DFT results

Task: estimate the hybrid DFT (HSE06) result for intermetallic Mg2GdPd in #139.
Answer: density of states N(E) averaged over approximately EF ± 0.4 eV 0.416 states/eV per atom, isotropic shear modulus μ (Hill approximation) 7.67 GPa, E_VRH 22.06 GPa, highest Γ-point phonon frequency of the simulation cell 257.4 1/cm, highest spin magnetic moment among all atomic sites 7.443 μB and isotropic Poisson ratio (VRH) 0.438

Task: estimate the DFT (PBEsol) result for Y2ScMo9 in R-3m.
Answer: density of states N(E) averaged over approximately EF ± 0.4 eV 0.909 states/eV per atom

Q: What does TM give for D022 VPt3 (spin-paired calculation)?
A: The density of states N(E) averaged over approximately EF ± 0.4 eV is 0.970 states/eV per atom.

Q: What does hybrid DFT (HSE06) give for Zn5Ir6Al in Immm (+1% uniaxial strain along [100])?
A: The density of states N(E) averaged over approximately EF ± 0.4 eV is 0.372 states/eV per atom, the strain-induced change in total energy is 1.249 meV/atom and the longitudinal stress in uniaxial tension (+) or compression (−) is 3.021 GPa.

Q: What does TM give for HfZrTi2Nb4Ge4 in #38 (under 8 GPa pressure)?
A: The density of states N(E) averaged over approximately EF ± 0.4 eV is 0.526 states/eV per atom.

Task: estimate the HSE06+D3(BJ) result for C4N5S3 in #2 (under 4.5 GPa pressure).
Answer: density of states N(E) averaged over approximately EF ± 0.4 eV 0.113 states/eV per atom

Task: estimate the DFT (r2SCAN) result for Sr4Ir4Ga2SiGe in I4mm (+2.4% uniaxial strain along [100]).
Answer: density of states N(E) averaged over approximately EF ± 0.4 eV 0.447 states/eV per atom, strain-induced change in total energy 6.085 meV/atom and longitudinal stress in uniaxial tension (+) or compression (−) 3.451 GPa

Q: What does DFT (PBEsol) give for Fe9Al2Ga in P-3m1?
A: The density of states N(E) averaged over approximately EF ± 0.4 eV is 0.714 states/eV per atom, the spin polarization around the Fermi energy is -18.54 % and the highest spin magnetic moment among all atomic sites is 2.330 μB.

Q: What does r2SCAN-L give for Zr3Ni4Ge2Si2 in Immm (+3% biaxial strain in the (010) plane)?
A: The density of states N(E) averaged over approximately EF ± 0.4 eV is 0.436 states/eV per atom.

Q: What does DFT (r2SCAN) give for Sn3Ge7C6 in #160?
A: The density of states N(E) averaged over approximately EF ± 0.4 eV is 0.128 states/eV per atom.

Q: What does MS-B86bl give for YbMnSb2 in P4/nmm (spins parallel) (remark: 4f moments left out)?
A: The density of states N(E) averaged over approximately EF ± 0.4 eV is 0.502 states/eV per atom, the spin polarization around the Fermi energy is -30.46 % and the highest spin magnetic moment among all atomic sites is 3.615 μB.
Measurements on YbMnSb2 (orthorhombic Pnma) find an ordered moment of 3.17 μB (single crystal, for Mn, single-crystal neutron diffraction).

Q: What does DFT (PBEsol) give for Ca2Cu2BiSb (calcium copper bismuth antimonide) in #115?
A: The density of states N(E) averaged over approximately EF ± 0.4 eV is 0.076 states/eV per atom, the isotropic shear modulus μ (Hill approximation) is 36.59 GPa, the E_VRH is 90.89 GPa, the second-order elastic constant C11 is 105.5 GPa, the second-order elastic constant C12 is 40.45 GPa and the second-order elastic constant C13 is 29.87 GPa.

Q: What does DFT (PBEsol) give for Ba4Zn6TlInSn8 in #121 (remark: doubtful)?
A: The density of states N(E) averaged over approximately EF ± 0.4 eV is 0.252 states/eV per atom.

Q: What does HSE06+D3(BJ) give for HfTaNb2S8 in C2/m (+3% biaxial strain in the (100) plane, other dimensions held)?
A: The density of states N(E) averaged over approximately EF ± 0.4 eV is 0.328 states/eV per atom.

Q: What does AM05 give for Nb2AsP in #8?
A: The density of states N(E) averaged over approximately EF ± 0.4 eV is 0.289 states/eV per atom.

Q: What does DFT (LDA) give for PuAl3 in Pm-3m?
A: The density of states N(E) averaged over approximately EF ± 0.4 eV is 1.072 states/eV per atom and the highest spin magnetic moment among all atomic sites is 4.741 μB.

Q: What does DFT (PBEsol) give for intermetallic Ta2Ag9Ni in #123 (fixed Ta2Pt9Ni cell)?
A: The density of states N(E) averaged over approximately EF ± 0.4 eV is 1.056 states/eV per atom, the spin polarization around the Fermi energy is -0.73 %, the isotropic shear modulus μ (Hill approximation) is 30.80 GPa, the E_VRH is 88.42 GPa, the second-order elastic constant C11 is 234.3 GPa and the second-order elastic constant C12 is 222.4 GPa.

Q: What does BEEF-vdW give for Sn6P3Se4S2 in #12?
A: The density of states N(E) averaged over approximately EF ± 0.4 eV is 0.238 states/eV per atom.

Q: What does DFT (r2SCAN) give for intermetallic MoFeIrSn in #160?
A: The density of states N(E) averaged over approximately EF ± 0.4 eV is 0.629 states/eV per atom and the highest spin magnetic moment among all atomic sites is 3.097 μB.

Task: estimate the DFT (PBEsol) result for intermetallic TaMoFe4 in #164 (+1.2% equibiaxial strain in (0001)) (remark: doubtful).
Answer: density of states N(E) averaged over approximately EF ± 0.4 eV 1.292 states/eV per atom, spin polarization around the Fermi energy -1.60 %, highest spin magnetic moment among all atomic sites 1.225 μB, strain-induced change in total energy 4.557 meV/atom and average in-plane normal stress (+ tensile, − compressive) 4.780 GPa

Q: What does revTPSS give for ZrMo3Se2Te6 in P3m1?
A: The density of states N(E) averaged over approximately EF ± 0.4 eV is 0.291 states/eV per atom.

Task: estimate the hybrid DFT (HSE06) result for intermetallic Fe9Al2Pt in #164.
Answer: density of states N(E) averaged over approximately EF ± 0.4 eV 0.455 states/eV per atom, spin polarization around the Fermi energy -45.60 % and highest spin magnetic moment among all atomic sites 3.163 μB

Task: estimate the BEEF-vdW result for La2Cu2Se5 in P42/m.
Answer: density of states N(E) averaged over approximately EF ± 0.4 eV 0.334 states/eV per atom

Q: What does DFT (r2SCAN) give for intermetallic RuCuZn2 in #221?
A: The density of states N(E) averaged over approximately EF ± 0.4 eV is 0.565 states/eV per atom, the spin polarization around the Fermi energy is -29.18 %, the highest spin magnetic moment among all atomic sites is 1.254 μB and the energy per atom referenced to the Fm-3m atomic arrangement is 24.35 meV/atom.